With r2SCAN+rVV10, we obtain for ordered In0.75Al0.25Se (space group #160) a crystal density of 5.03 g cm⁻³, an energy relative to the most stable decomposition products of 59 meV/atom and a cohesive energy of 3.50 eV atom⁻¹.

Experiment gives TlAlO2 (R-3m) a volume of 14.90 Å³/atom (diffraction). With r2SCAN, we obtain for TlAlO2 (space group #155) an average volume per atom of 14.8 Å3/atom.

Calculations on Ta3O7F (space group Cmmm) with r2SCAN+rVV10 yield a calculated E_gap of 2.79 eV.

Calculations on KCuPtS3 (space group #63) with HSE06 yield a calculated E_gap of 0.00 eV.

Calculations on δ-Ni5Ga3 with a learned potential, quasi-harmonic to first order, on a structure that the potential relaxed and DFT didn't yield a direction-averaged linear CTE at 300 K (MLIP) of 13.4 10⁻⁶/K, a MLIP-predicted mode-averaged Gruneisen parameter at T = 300 K of 2.03, an α_V K_T (300 K, ML potential) of 6.72 MPa/K, a lattice thermal expansion coefficient (1/a)(da/dT) at 300 K with an ML potential of 21.0 10⁻⁶/K, a linear thermal expansion coefficient along the b axis at 300 K from a machine-learned potential of -0.8 10⁻⁶/K and a MLIP-predicted c-axis CTE at 300 K of 20.0 10⁻⁶/K.

Calculations on CaPdCd (space group #62) with r2SCAN yield a minimum directional plasma frequency of 4.52 eV, a largest principal plasma frequency of 4.90 eV, an rms Fermi velocity of 6.80 10⁵ m/s, a ρλ product of 16.0 10⁻¹⁶ Ω m², a resistivity–mean free path product along the most favorable axis of 15.1 10⁻¹⁶ Ω m² and a resistivity × electron MFP, worst axis of 17.3 10⁻¹⁶ Ω m².

Calculations on WMo2Se2S4 (space group #156) with HSE06 yield a calculated E_g^dir of 0.97 eV.

With PBEsol, we obtain for Sr2CaNiSi (space group #187) (wavelength: 633, thickness: 10) a minimum plasma energy over polarizations of 0.92 eV, a second-highest principal plasma energy divided by the highest of 1, a R(633 nm) of 60 %, a localized surface plasmon resonance quality factor −ε_1/ε_2 at 633 nm of 0.95, a lightness index L* of 80 and an a* of 1.